## half-Heusler HoPtSb
r2SCAN+rVV10 results
modulus of rigidity: 57 GPa
Young's modulus E: 147 GPa

## NdCuO2 [R-3m]
DD-RSH-CAM results
remark: 4f levels left out
calculated bandgap: 4.8 eV
expt.: optical gap = 3.14 eV (powder)